According to DFT (r2SCAN), HfZr2N3 (space group P2/m) (+1.5% biaxial strain in the (001) plane, other dimensions held) has a calculated band gap E$_{g}$ of 0.00 eV.

At the DFT (PBEsol) level, EuIn$_{2}$As$_{2}$ (space group P6$_{3}$/mmc, #194) (uniaxial [1-100] strain of -1%) shows a calculated band gap E$_{g}$ of 0.00 eV. In the lab, EuIn2As2 (P63/mmc) shows a band gap of 0.1 eV (doped, infrared interband onset).

According to TPSS, Li$_{2}$TaNbO$_{6}$ (space group R-3, #148) has a calculated band gap E$_{g}$ of 2.83 eV.

According to HSEsol, ilmenite-type magnesium metagermanate has a calculated band gap E$_{g}$ of 5.35 eV. Experimentally, MgGeO3 (Pbca) has an optical gap of 5.68 eV (polycrystal, 295 K, diffuse reflectance).

According to PBE0, W$_{2}$S$_{3}$Se (space group Cm, #8) (-2% equibiaxial strain in (100)) has a calculated band gap E$_{g}$ of 2.09 eV.

At the HSE06@PBE level, GeSi$_{3}$O$_{8}$ (space group Cmmm, #65) (+0.8% equibiaxial strain in (001)) shows a calculated band gap E$_{g}$ of 5.82 eV.

At the PBE0 level, Sc$_{3}$GaO$_{6}$ (space group R3, #146) shows a calculated band gap E$_{g}$ of 6.74 eV.

According to RPBE, Ni3Sn2Bi2 (space group Cm) has a calculated band gap E$_{g}$ of 0.00 eV.

At the HSE06@PBE level, HfZrSe$_{4}$ (space group P-4m2, #115) (remark: doubtful: the k-points may have missed a band edge, or a crossing of bands) shows a calculated band gap E$_{g}$ of 1.11 eV.

According to DFT (PBEsol), PtCuTi (space group F-43m) has a calculated band gap E$_{g}$ of 0.00 eV.

According to DFT (LDA), Sc$_{2}$Ti$_{2}$O$_{7}$ (space group Fd-3m, #227) has a calculated band gap E$_{g}$ of 2.24 eV.

According to AM05, delafossite InCuO$_{2}$ (at 1.5 GPa) has a calculated band gap E$_{g}$ of 0.31 eV.

According to DFT (PBE), perovskite CaPdH3 (space group Pm-3m) has a calculated band gap E$_{g}$ of 0.00 eV.

According to DFT (PBE), MgZnO$_{2}$ (space group Pm, #6) has a calculated band gap E$_{g}$ of 1.86 eV. Measurements on Mg0.5Zn0.5O (alloy) find a band gap of 4.5 eV (film).

At the DFT (PBEsol) level, TaW$_{3}$C$_{2}$ (space group P6$_{3}$/mmc, #194) (at 4 GPa) shows a calculated band gap E$_{g}$ of 0.00 eV.

At the HSEsol level, GeTiO$_{4}$ (space group P312, #149) (-1% equibiaxial strain in (0001)) shows a calculated band gap E$_{g}$ of 5.66 eV.

At the DFT (PBE) level, Ge$_{2}$Si$_{3}$ (space group R-3m, #166) (+3% equibiaxial strain in (11-20)) (remark: doubtful: the gap is so narrow that the bands may be crossed or inverted) shows a calculated band gap E$_{g}$ of 0.07 eV.

At the DFT (PBE) level, Ru$_{3}$Sb (space group Pm-3m, #221) shows a calculated band gap E$_{g}$ of 0.00 eV.

At the GFN1-xTB (tight binding) level, Ge$_{9}$Si (space group R3m, #160) (remark: doubtful: the gap is so narrow that the bands may be crossed or inverted) shows a calculated band gap E$_{g}$ of 0.06 eV.

At the DFT (LDA) level, a two-dimensional structure of moly disulfide (biaxial strain ε$_{∥}$ = +1.2%) shows a calculated band gap E$_{g}$ of 1.57 eV.

At the DFT (PBE) level, Fe3Co2Mn (space group P-3m1) (+1.5% biaxial strain in the (0001) plane) shows a calculated band gap E$_{g}$ of 0.00 eV.

According to DFT (LDA), Hg$_{2}$MgSTe$_{2}$ (space group Imm2, #44) (uniaxial [100] strain of +2%) (remark: doubtful: so small a gap may close between the k-points) has a calculated band gap E$_{g}$ of 0.02 eV.

At the B3LYP level, Ge$_{3}$Si (space group R3m, #160) (+2.4% [0001]/[11-20] shear strain) shows a calculated band gap E$_{g}$ of 1.26 eV.

At the DFT (PBE) level, Mg$_{2}$Ag$_{3}$In$_{3}$ (space group P-6m2, #187) (ε$_{biax}$ = +2.4% in the (0001) plane, all other strains zero) shows a calculated band gap E$_{g}$ of 0.00 eV.

At the PBE+D4 level, LaSbN$_{2}$I$_{2}$ (space group Pmm2, #25) shows a calculated band gap E$_{g}$ of 0.00 eV.

According to HSE06@PBE, HfSSe (space group R3m) has a calculated band gap E$_{g}$ of 0.91 eV.

At the PBEsol+U level, SrEu$_{3}$O$_{4}$ (space group Pm-3m, #221) shows a calculated band gap E$_{g}$ of 0.00 eV.

At the DFT (PBEsol) level, HfSi$_{5}$N$_{8}$ (space group Pm, #6) shows a calculated band gap E$_{g}$ of 2.90 eV.

At the DFT (PBE) level, SrPbRu$_{2}$O$_{6}$ (space group Amm2, #38) (ε$_{biax}$ = +2.4% in the (001) plane, all other strains zero) shows a calculated band gap E$_{g}$ of 0.00 eV.

According to r2SCAN+rVV10, sulvanite-type copper tantalum telluride has a calculated band gap E$_{g}$ of 1.25 eV.

At the HSE06@PBE level, ditantalum pentoxide (space group C2/m, #12) shows a calculated band gap E$_{g}$ of 3.97 eV. When Ta2O5 (phase not stated) is measured, the band gap is 3.9 eV.

At the DFT (PBEsol) level, HfZr$_{3}$O$_{8}$ (space group Pmmm, #47) shows a calculated band gap E$_{g}$ of 3.25 eV.